Computed values

LaPdSe [No. 194]
functional: DFT-PBEsol
volume: 21.8 Å³ per atom

Ba31BrHO31 [No. 1]
functional: DFT-r2SCAN
mean linear thermal expansion at 300 K in the full quasi-harmonic approximation by r2SCAN: 16.8 10⁻⁶/K
share of the positive part of the expansion at 300 K that modes with a negative Grüneisen parameter cancel, by r2SCAN: 0.00 %

Al2LiRu(111) surface [No. 225]
functional: DFT-r2SCAN
work function: 3.47 eV

AlHfZn2(111) surface [No. 123]
functional: DFT-r2SCAN
work function: 4.20 eV

GaO9V3 [No. 176]
functional: DFT-r2SCAN
density: 2.59 g/cm³
energy above competing phases: 22 meV/atom
cohesive energy: 5.65 eV/atom

AlW3 [No. 223]
functional: DFT-r2SCAN
shear modulus: 155 GPa
Young's modulus: 390 GPa

Cl6MgZn2(011) surface [No. 24]
functional: r2SCAN+rVV10
surface energy: 0.36 J/m²

AsSi2TeZr2 [No. 129]
functional: DFT-r2SCAN
energy of formation: -0.84 eV per atom

MgHPO3·H2O [No. 40]
functional: r2SCAN+U+rVV10
net moment: 0.00 μB per atom

CsHfSb7Sn7V12 [No. 187]
functional: r2SCAN+rVV10
energy of formation: -0.27 eV per atom

Al7Cr3Te14 [No. 147]
functional: r2SCAN+rVV10
exfoliation energy: 15.1 meV/Å²

IrPTi(110) surface [No. 216]
functional: DFT-r2SCAN
surface energy: 2.04 J/m²

Ga2S3 [No. 150]
functional: vdW-DF3-opt2
computed band gap: 1.41 eV
experiment: Ga2S3 (monoclinic, Cc): band gap 3.05 eV (single crystal, 300 K, thermoreflectance)

CHf(10-10) surface [No. 194]
functional: DFT-r2SCAN
surface energy: 2.53 J/m²
experiment: CHf (phase not stated): mean surface energy 2.13 J/m² (1723 K, multiphase equilibrium)

KSr2Hf2TiON5 [P4/nmm]
functional: DFT-r2SCAN
density: 6.08 g/cm³
energy above competing phases: 34 meV/atom
cohesive energy: 5.86 eV/atom

Ba2Nb4O7 [No. 139]
functional: DFT-PBEsol
bulk modulus: 165 GPa

Ag3Cd2ScSn12Te18(101) surface [No. 10]
functional: DFT-r2SCAN
surface energy: 0.24 J/m²

C26Sc6Ti21 [No. 225]
functional: DFT-r2SCAN
shear modulus: 159 GPa
Young's modulus: 387 GPa

AlFeGe [No. 107]
functional: DFT-r2SCAN
volume: 13.1 Å³ per atom

NbPt3 [No. 139]
functional: DFT-r2SCAN
shear modulus: 112 GPa
Young's modulus: 296 GPa

ClInS2Sn [No. 62]
functional: DFT-HSE06
computed band gap: 2.05 eV

Hf3Se2S4 [C2/m]
functional: DFT-r2SCAN
computed band gap: 1.30 eV

TlSr2La4Hf10Se6S20 [C2/m]
functional: DFT-r2SCAN
energy of formation: -1.96 eV per atom

N8Zr7 [No. 166]
functional: DFT-r2SCAN
volume: 12.2 Å³ per atom